According to r2SCAN, the (101) tetragonal ruthenia surface (P4₂/mnm, No. 136) (rutile-type, 15.3 Å slab model with two oxygen-terminated surfaces, cut across a 0.99 Å interlayer gap, geometry optimized in the 1×1 cell) has a workfunction of 5.3 eV. Measurements on RuO2 (P42/mnm) find a work function of 4.95 eV (uniformly oxidised above 600 C).
At the r2SCAN level, (100) cleavage through a layer of interstitial O in cubic copper (Fm3̄m, No. 225) (O at the cleaved surface after relaxation, O areal density 3.92 nm⁻², i.e. 1 per 4 in-plane primitive cells, uncharged cell, interlayer spacing 1.79 Å at the cut) shows a workfunction (of the face with O) of 5.0 eV.
At the r²SCAN+rVV10 level, the (001) surface of P (Cmce) (black-phosphorus-type structure, axes a < c < b, 17.9 Å slab, relaxed in the 1×1 cell, cut between atomic planes 0.76 Å apart) shows a workfunction of 5.3 eV. When P (orthorhombic black phosphorus, Cmce) is measured, the work function is 4.11 eV (UPS).
According to r2SCAN, cleavage through a sheet of Te on Rh sites in the (111) plane of Rh (Fm-3m) (4.0 Te per nm² or 1 per 4 primitive cells of the plane, neutral cell, cut between atomic planes 2.19 Å apart, with Te on the relaxed surface after cleaving) has a workfunction (of the face with Te) of 4.7 eV.